Computed values

- Nb₂Mo₇RuB₁₀ (P1, #1), Hᵢ defect: DFT-r2SCAN single-atom hydrogen binding energy in the host -1.10 eV, relaxation volume Ω_rel of an interstitial hydrogen atom 3.0 Å³, change in the cell's net magnetic moment due to a single hydrogen interstitial 0.00 Bohr magnetons
- Fe₃Co₃As (R3̄m, #166): DFT-PBEsol net magnetization 1.80 μB per atom
- MgGaAlTe2Se2 (C2): r2SCAN+rVV10 crystallographic density Dx 4.43 g cm⁻³, E_compound − E_competing phases 45 meV/atom, cohesion energy 3.53 eV per atom
- Hf₇B₁₀N₂(0001) surface (R3̄m, #166): DFT-r2SCAN surface formation energy 3.10 J m⁻²
- Fe₂N (P1̄, #2): DFT-r2SCAN mean atomic volume 10.2 Å^3/atom [experiment: Fe2N (P-31m): volume = 9.75 Å³/atom (diffraction)]
- SrLaFeMoO6 (P21): DFT-r2SCAN bulk modulus 169 GPa
- ZnNiP₂S₆ (C2, #5): r2SCAN+rVV10 exfoliation energy (E_exf) 17.6 meV/Å^2
- Y2Ni4Ga3 (Cmce), (021) surface, no spin: DFT-r2SCAN surface formation energy 1.42 J m⁻²